First-principles data

Compound  Symmetry  Case  Method  Remark  Result  expt.
ZnSiBi2  P3m1, No. 156  -  PET-MAD-S 1.6 (machine-learned potential)  -  energy of formation 0.22 eV per atom  -
γ-TiCu  P4/nmm  at 8 GPa  GGA-PBEsol  -  calculated band gap 0.00 eV  -
Al12NbTa2Ti  Pmmm, No. 47  -  GGA-PBE  -  volume 16.0 Å³ per atom  -
Hg3CdS3Te  Pmm2, No. 25  -  GGA-PBE  -  energy of formation -0.06 eV per atom  -
Ni5IrFe2  I4/mmm, No. 139  at 16 GPa  optB88-vdW  -  net moment 1.12 μB per atom  -
AuC6  P6/mmm, No. 191  at 12 GPa  GGA-PBEsol  -  volume 10.2 Å³ per atom  -
Mn2SeTe  C222, No. 21  -2% uniaxial strain along [001]  GGA-PBEsol  -  net moment 0.00 μB per atom  -
In2AgPdBa  I4mm, No. 107  -  SevenNet-0 (machine-learned potential)  -  energy of formation -0.46 eV per atom  -
GaAlIn2Sb3As  Amm2, No. 38  -  LDA  -  elastic Debye temperature 243.4 K  -
Ga2Al2P3As  Amm2  +5.4% shear strain between [001] and [010]  SCAN  doubtful: the result may have an error that comes from the set-up or the analysis  mean electron mass 0.35 electron masses  -
WHfN2  P-6m2, No. 187  +1% biaxial strain in the (10-10) plane  r²SCAN  -  calculated band gap 0.00 eV  -
In4GaAlN6  P3m1  +1% uniaxial strain along [11-20]  LDA  -  volume 13.7 Å³ per atom  -
Al2CuIr  P4/mmm, No. 123  -  GGA-PBE  -  density 9.495 g/cm³; mean distance to the nearest neighbour 2.595 Å; lattice constant a 2.997 Å; lattice constant c 6.031 Å; mean distance from the Ir site to its 8 nearest neighbours 2.612 Å  -
Al3Y2BN6  P3m1, No. 156  -  MACE-MPA-0 (machine-learned potential)  -  volume 12.5 Å³ per atom  -
Mg3Cd4HgSe8  Pm  -  LDA  -  lattice constant a 7.307 Å; lattice constant b 4.243 Å; lattice constant c 13.78 Å; density 5.265 g/cm³; mean distance to the nearest neighbour 2.572 Å; β of the conventional cell 90.02 °  -
Zn3MgO4  P3m1, No. 156  -1.6% biaxial strain in the (0001) plane  GW (G0W0@PBEsol)  -  calculated band gap 2.50 eV  Mg0.25Zn0.75O (alloy, wurtzite, P63mc): band gap = 3.8 eV (film, 300 K, optical absorption)
GaTi2Si  P6_3/mmc, No. 194  -  GGA-PBE  -  density of states within about 0.2 eV of the Fermi level 0.593 states/eV per atom  -
BC8 Ge  -  -  PET-OMAD-S (machine-learned potential)  -  transverse speed of sound in a polycrystal 2.283 km/s; elastic Debye temperature 275.3 K  Ge (Fd-3m): transverse speed of sound = 3.18 km/s (298 K, quasi-isotropic), Debye temperature = 366 K
SiGe  P3m1, No. 156  +0.75% shear strain between [1-100] and [0001]  HSE06@PBE  doubtful: the k-points may have missed a band edge, or a crossing of bands  calculated band gap 0.87 eV  Si0.5Ge0.5 (alloy, amorphous): optical gap = 1.45 eV (film, hydrogenated a-Si,Ge:H, about 50 at.% Ge, glow discharge, Tauc plot)
GaMnSe2Cl  P2/m, No. 10  -  GGA-PBE  not the ground state; doubtful: it includes the strain energy of another functional's geometry  energy of formation -0.39 eV per atom  -
AuNiO2  P63/mmc  -3% uniaxial strain along [1-100]  MACE-MPA-0 (machine-learned potential)  -  energy relative to the unstrained cell 3.602 meV/atom; uniaxial stress, positive in tension -3.302 GPa  -
spinel In2CdSe4  -  -  GGA-PBE  doubtful: the gap is so narrow that the bands may be crossed or inverted  calculated band gap 0.06 eV  In2CdSe4 (α, P-42m): band gap = 1.51 eV (indirect, absorption edge)
Ti2CaSrO6  I-42m, No. 121  +0.5% uniaxial strain along [110]  GGA-PBE  -  volume 11.9 Å³ per atom  -
TiGeN2O  Cm, No. 8  +1.5% shear strain between [001] and [010]  GGA-PBEsol  doubtful  mean electron mass 1.48 electron masses  -